First-principles data

KNbO₃ (Pm3̄m) by PBE0 => calculated smallest valence-to-conduction band separation at the same k-point 4.28 eV
tetragonal spinel Mn₃O₄, on the r2SCAN+U structure by PBEsol-1/2 => calculated E_g 0.97 eV
CdCl₂ (R3̄m) by LAK => ΔH_f -1.53 eV atom⁻¹ [measured: formation enthalpy = -391.5 kJ/mol (298 K)]
rhombohedral CsGeCl₃ (R3m) by DFT (PBEsol) => cell volume per atom 29.9 Å³/atom
Cr₂SiO₄ (Fddd) by SCAN (remark: in its own antiferromagnetic order) => total magnetic moment per atom 0.00 μ_B/atom
CrB-type ZrPd by r2SCAN+rVV10 => energy required to separate the solid into free neutral atoms 5.89 eV atom⁻¹
V5Ge3 (I4/mcm) by r2SCAN0 (remark: in its own antiferromagnetic order) => total magnetic moment per atom 0.00 μ_B/atom
CdCl2-type NiI₂ (R3̄m) by BEEF-vdW => calculated E_g 0.57 eV [measured: band gap = 1.4 eV (300 K, photocurrent spectroscopy)]
zinc-blende AlAs (F4̄3m) by PBE0 => polycrystalline shear modulus G 44.8 GPa, isotropic modulus of elasticity E 112 GPa, Poisson's ratio of a randomly oriented polycrystal 0.254, C11 117 GPa, C12 55.8 GPa, C13 55.8 GPa [measured: shear modulus = 44 GPa, Young's modulus = 116 GPa, Poisson's ratio = 0.3 (zincblende), C11 = 120.5 GPa (cubic, 298 K), C12 = 57.5 GPa (zincblende)]
monteponite (CdO) by optB86b-vdW => ΔH_f -1.18 eV atom⁻¹ [measured: formation enthalpy = -61.7 kcal/mol (monteponite, 298 K)]
Na₂Ti₂As₂O (I4/mmm) by revPBE => spin moment per Ti atom 0.35 μB
A15 Mo₃Ga (Pm3̄n) by r2SCAN+D3 => cell parameter a 4.917 angstrom [measured: a = 4.938 Å (35 K, diffraction)]